Within the study of doping limits (r2SCAN, against HSE06's band edges), Zn2SnO4 (P4122) is found to have a p-type doping limit above the valence-band top of 1.63 eV and a n-type doping limit below the conduction-band bottom of -0.682 eV.

Experimentally, CdSnP2 (I-42d) has a density of 4.86 g/cm³ (chalcopyrite, from lattice constants). Within r²SCAN, chalcopyrite CdSnP$_2$ (#122) is found to have a density of 4.77 g/cm³ and a cohesive energy of 2.95 eV/atom.

Within r²SCAN, ZnAl2Se2S2 (C2) is found to have a density-of-states mass of the electrons of 0.32 mₑ, a density-of-states mass of the holes of 2.36 mₑ, an electrons' least distance to the next band, among the states near their edge of 0.22 eV, an electron mass in the lightest direction of 0.21 mₑ, an electron mass in the heaviest direction of 0.45 mₑ and a distance from the electrons' edge to the other spin's of 0.00 eV.

Within r²SCAN, the (0001) surface of Ir2Sn2Si (P63/mmc) is found to have a work function of 3.79 eV.

When P4S3 (Pnma) is measured, the volume is 24.29 Å³/atom (diffraction). Within r2SCAN+rVV10, alpha-P4S3 (Pnma) is found to have a volume of 24.5 Å³ per atom.

Within r²SCAN, the (10$\bar{1}$4) surface of B36 Sc8 Ti9 Zr1 (#166) is found to have a work function of 4.05 eV.

Within r²SCAN, Al1 Ge1 Zr2 (#11) (remark: 56% if the elements aren't told apart) is found to have a share of the equilibrium shape on its main form of face of 28 %.

Within r²SCAN, the (110) surface of Rh3BiH (Pm-3m) is found to have a surface energy of 1.48 J/m².